{"formula": "InTi₂BaO₆", "sg": "Cm", "xc": "SevenNet-l3i5 (machine-learned potential)", "cell volume per atom [A^3/atom]": 16}
{"formula": "MnRb₃O₄", "sg": "I4̄2m", "case": "at a pressure of 1 GPa", "xc": "HSE", "calculated electronic band gap [eV]": 3.7}
{"formula": "UPdSn", "sg": "P63/mmc", "xc": "PET-OMat-S (machine-learned potential)", "cell volume per atom [A^3/atom]": 21}
{"formula": "AuCuK₂Br₆", "sg": "I4/mmm", "xc": "r²SCAN", "ΔEf [eV per atom]": -1.1}
{"formula": "Zn₃Hg₃CdS₇", "sg": "R3m", "xc": "GGA-PBEsol", "ΔEf [eV per atom]": -0.5}
{"formula": "BiFe₂NaO₆", "sg": "R3", "case": "treated as non-magnetic", "xc": "LAK", "remark": "doubtful: it includes the strain energy of another functional's geometry", "ΔE relative to the FM-initialized calculation [meV per Fe atom]": 1746}
{"formula": "VNbCaO₆", "sg": "Cm", "xc": "HSE", "calculated electronic band gap [eV]": 4.1}
{"formula": "copper(II) hexafluorotitanate (CuTiF₆)", "sg": "P3̄1c", "xc": "r²SCAN", "degree of spin polarisation around EF [%]": -100, "maximum local spin moment [μB]": 0.822}
{"formula": "PtSnZrSe₆", "sg": "P3m1", "xc": "rVV10", "ΔEf [eV per atom]": -0.7}
{"formula": "TaTiW2", "sg": "P42/mmc", "xc": "EAM (force field)", "arithmetic mean of the Voigt and Reuss shear moduli [GPa]": 100.0, "modulus of elasticity (Hill average) [GPa]": 260.3, "frequency of the highest optical mode at Γ in the computed cell [cm⁻¹]": 276.3, "total energy with respect to the Fm3̄m-ordered phase [meV/atom]": -26.56, "Poisson's ratio νH in the Hill approximation": 0.301, "longitudinal sound velocity vl (polycrystalline) [km s⁻¹]": 4.869}
{"formula": "dhcp Al", "sg": "P63/mmc", "case": "+0.75% biaxial strain in the (0001) plane", "measured": "unstrained Al (Fm-3m): volume 16.60 Å³/atom (diffraction)", "xc": "PET-MAD-S 1.6 (machine-learned potential)", "cell volume per atom [A^3/atom]": 16}
{"formula": "HfZr2TiO8", "sg": "C222", "case": "+1.5% biaxial strain in the (010) plane", "xc": "GGA-PBEsol", "a-axis lattice constant [Å]": 5.640, "unit cell dimension b [Å]": 10.19, "unit cell dimension c [Å]": 5.646, "ρ [g/cc]": 5.495, "average nearest-neighbor distance [Å]": 2.018, "shortest O–neighbor distance in the first coordination shell [Å]": 1.984}
{"formula": "CuCo2Sn2", "sg": "Pmma", "case": "+1.6% biaxial strain in the (100) plane", "xc": "GGA-PBEsol", "longest center-to-vertex distance in the Sn coordination polyhedron [Å]": 2.809, "strain component in the direction normal to (100) [%]": -1.024}
{"formula": "Cr₂VScO₆", "sg": "R3", "xc": "r²SCAN", "remark": "not the ground state", "a-axis lattice constant [Å]": 5.105, "unit cell dimension c [Å]": 13.72, "ρ [g/cc]": 4.759, "average nearest-neighbor distance [Å]": 1.985}
{"formula": "PtSnTiSe₆", "sg": "Cm", "case": "constrained to the TiSnPtS₆ lattice", "xc": "LDA", "calculated electronic band gap [eV]": 0.2}
{"formula": "Au₄NbCd₃", "sg": "P4/mmm", "xc": "mTASK", "calculated electronic band gap [eV]": 0.0}